C7H5ON (P-1): calculated and measured properties

Volume
- calculated, r²SCAN+rVV10: 10.23 Å³/atom
- experiment: 10.98 Å³/atom (174 K, diffraction)